According to r²SCAN+U, CuVF8 (space group P21) has a net moment of 0.00 μB/atom.

At the r²SCAN+rVV10 level, GaNaS2Se2 (space group P1, no. 1) shows an energy above competing phases of 187 meV/atom.

According to r²SCAN+U, LiMo2O4 (space group P4_122, no. 91) has a density of 5.23 g/cm³ and an energy above competing phases of 34 meV/atom.

According to r²SCAN, NaO6W2 (space group P4/mmm, no. 123) has an energy above competing phases of -1 meV/atom and a states at Fermi level of 0.15 per eV per atom.

According to GGA-PBE, O4SSr (space group Cmcm, no. 63) has a volume of 15.1 Å³/atom. In experiments on O4SSr (Pnma), the volume is 12.83 Å³/atom (diffraction).

At the r²SCAN+rVV10 level, Eu2I6Pb (space group R-3m, no. 166) shows an energy of formation of -1.47 eV/atom.

At the r²SCAN level, Li4O5W (space group I4, no. 79) shows a net moment of 0.00 μB/atom.

According to GGA-PBE, K3Au5Tl (space group Imma) has an energy of formation of -0.30 eV/atom.

According to GW (G₀W₀@r²SCAN), InS2Tl (space group I-4m2, no. 119) (start: r²SCAN) has a calculated band gap of 2.43 eV. Experiment gives InS2Tl (monoclinic layered, C2/c) a band gap of 2.23 eV (300 K, optical measurements).

At the r²SCAN level, NSi3Th5 (space group P6_3/mcm, no. 193) shows a calculated band gap of 0.00 eV.

At the GGA-PBE level, PtTe (space group R-3m) shows an energy of formation of -0.34 eV/atom.

According to r²SCAN+U+rVV10, CrI3Rb (space group P-1, no. 2) has a volume of 40.2 Å³/atom. In the lab, CrI3Rb (C2) shows a volume of 37.65 Å³/atom (diffraction).

According to r²SCAN, NpIr2Sn2 (space group P4/nmm) has a volume of 21.3 Å³/atom.

At the PBEsol+DMFT at 600 K with a fixed double counting level, NbFeGe (space group P-62m) (double counting: fixed, kelvin: 600) shows a magnetic ions' share of the states at the poorer edge of the gap by DMFT, taken as 0 if there is no gap or a wide band sets it of 0.0 %.

At the r²SCAN+U (U by linear response) level, F6Fe2V (space group P4_2/mnm, no. 136) (element: V) shows a band gap by r2SCAN with its own U alone of 4.48 eV.

According to r²SCAN, KO3Ru (space group R-3m, no. 166) has a largest atomic moment of 1.37 μB, a magnetisation of 0.00 T and a lead of parallel spins over the best other order of -188 meV per magnetic atom.